First-principles data

formula & symmetry & case & lab value & method & remark & result \\
\hline
trigonal Al1 In1 N3 Sc1 & P3m1 & - & - & PET-MAD-S 1.6 (machine-learned potential) & - & volume per atom 10.7 Å^3/atom \\
ordered Bi₂Se₀.₅Te₂.₅ & - & two-dimensional crystal, +3.6% uniaxial strain in its plane, at right angles to a shortest lattice vector & - & PBE+D3(BJ) & - & ionization potential 5.32 eV \\
hexagonal As1 Mg1 Na1 & P6₃/mmc & - & - & PBE & - & density 2.921 g cm⁻³; avg. NN distance rNN 2.824 Å; a-axis lattice constant 4.508 Å; c-axis length 7.895 Å; ⟨dNN⟩ (Mg site, 3-fold coordination) 2.603 Å \\
rhombohedral ordered PbS₀.₅Se₀.₅ & R-3m & - & - & PBE & doubtful: it includes the strain energy of another functional's geometry & E_form -0.55 eV per atom \\
w-BN & P6₃mc & -2.4% uniaxial strain along [11-20], other dimensions held & unstrained BN (phase not stated): electronic permittivity 4.5 & PBE & - & lowest zone-centre optic mode frequency (negative when imaginary) 472.9 cm^-1; mean electronic dielectric constant ε∞ 4.602 \\
Ga2CS & R3m & +1% uniaxial strain along [0001] & - & MS2 & - & me* 0.33 mₑ \\
orthorhombic Li2 O3 Si1 & Cmc2₁ & -1.6% biaxial strain in the (100) plane & - & HSE06@PBE & - & calculated energy gap 7.43 eV \\
half-Heusler TiPtSn & F-43m & +1.5% biaxial strain in the (001) plane & unstrained TiPtSn (F-43m): volume 19.48 Å³/atom (diffraction) & CHGNet 0.3.0 (machine-learned potential) & - & volume per atom 20.1 Å^3/atom \\
berndtite (SnS₂) & P-3m1 & -0.8% biaxial strain in the (0001) plane & - & MACE-MPA-0+D3(BJ) (machine-learned potential) & - & energy relative to the unstrained structure 1.629 meV per atom; average in-plane stress (σxx + σyy)/2 (tensile > 0) -1.497 GPa \\
monoclinic ordered W₀.₇₅Mo₀.₂₅ & P2/m & +1.5% uniaxial strain along [100] & - & LDA & - & volume per atom 15.5 Å^3/atom \\
orthorhombic ordered Zr₀.₅Ti₀.₅Si & Pmc2₁ & - & - & PBEsol & - & a-axis lattice constant 3.701 Å; cell length b 5.139 Å; c-axis length 6.739 Å; density 5.060 g cm⁻³; avg. NN distance rNN 2.529 Å \\
YAgSTe & Pmm2 & +1% biaxial strain in the (001) plane & - & r2SCAN & - & a-axis lattice constant 4.470 Å; cell length b 5.208 Å; c-axis length 4.497 Å; density 5.654 g cm⁻³; avg. NN distance rNN 2.677 Å; shortest Ag–X distance (X in the first shell) 2.577 Å \\